First-principles data

We ran DFT-PBEsol on orthorhombic BiPO4 in No. 63 (at 2 GPa) and found that its atomic volume is 13.0 Å³ per atom. When BiPO4 (P21/m) at ambient pressure is measured, the volume is 13.44 Å³/atom (diffraction). We ran DFT (LDA) on orthorhombic CoCuPt8 in No. 65 and found that its magnetic moment per atom is 0.28 Bohr magnetons per atom. When tetragonal BaMgSiSn2 in No. 119 is calculated with hybrid DFT (HSE06) (remark: without LO-TO splitting), the highest optical phonon frequency at Γ is 241 cm^-1. When CsRbHg2Bi2 in P4mm is calculated with MACE-MPA-0 (machine-learned potential), the formation energy is -0.27 eV/atom.